Simulation summary

formula  space group  system  method  remark  result  observed
ZrSc4N4 (100) surface  I4/m, No. 87  10.7 Å film  r2SCAN  -  electron work function 2.42 eV  -
SrZnSbF  P4/nmm  -  r2SCAN  -  a-axis length 4.297 Å; lattice constant c 9.460 Å  -
Ru2Mo4NbTi (10-10) surface  R-3m, No. 166  5.1 Å film  HSE12s  -  DOS near EF (about ±0.2 eV) 0.940 states/eV per atom  -
Ba2UNiO6  Fm-3m  -  PBEsol  -  a-axis length 8.251 Å; ρ 7.892 g/cc; mean distance to the closest neighbouring atom 2.225 Å; average distance from Ba to its 12 nearest neighbors 2.917 Å  a = 8.336 Å (experimental value quoted from Galasso)
Mo2WTa2 (010) surface  Fmm2, No. 42  9.1 Å film  PBEsol  -  electron work function 4.75 eV  -
Al5CuTi4  P3m1, No. 156  neutral vacant aluminum site (Va_{Al}) (site 5 of 5), 40-atom cell, from the pure elements  PBEsol  -  formation enthalpy 2.56 eV  -
Al3Cu2NiZr3  P31m, No. 157  iron replacing copper (Fe_{Cu}), 1 in 6  HSE06  -  ΔE_sub 1.38 eV  -
Au2NiMo (110) surface  P4mm, No. 99  5.8 Å film  r2SCAN+rVV10  -  DOS near EF (about ±0.2 eV) 0.940 states/eV per atom  -
Sn8Co (10-10) surface  P-62m, No. 189  13.9 Å film  r2SCAN+rVV10  -  DOS near EF (about ±0.2 eV) 0.547 states/eV per atom  -
Al2Ag2Co  Fmmm, No. 69  -  WC  -  magnetization M 0.33 μB/atom  -
Cu2Ti (10-10) surface  P63/mmc, No. 194  12.5 Å film  r2SCAN  -  magnetization M 0.56 μB/atom  -
ZrCs2O3  Cmcm, No. 63  neutral vacant oxygen site (Va_{O}) (6-fold site), 36-atom cell, from the pure elements  HSE06  doubtful: it includes the strain energy of another functional's geometry  formation enthalpy 6.25 eV  -
In6Pt4Ba  P-6m2, No. 187  neutral indium antisite on the platinum site (In_{Pt}) (8-fold site), 33-atom cell, from the pure elements  PET-MAD-S 1.6 (machine-learned potential)  -  formation enthalpy 1.12 eV  -
FeNbGe (010) surface  Pnma, No. 62  9.5 Å film  r2SCAN+rVV10  doubtful: it includes the strain energy of another functional's geometry  surface energy 2.00 J m-2  -
Sc6Sb3AsSe2  C2/m  neutral Sc vacancy (site 2 of 2), 36-atom cell, from the pure elements  PET-OMat-S (machine-learned potential)  -  formation enthalpy 2.09 eV  -
NiPtFeMo  -  (100)-cut slab, about 7 Å thick, with Cr for the outermost Fe  PBEsol  -  electron work function 4.66 eV  -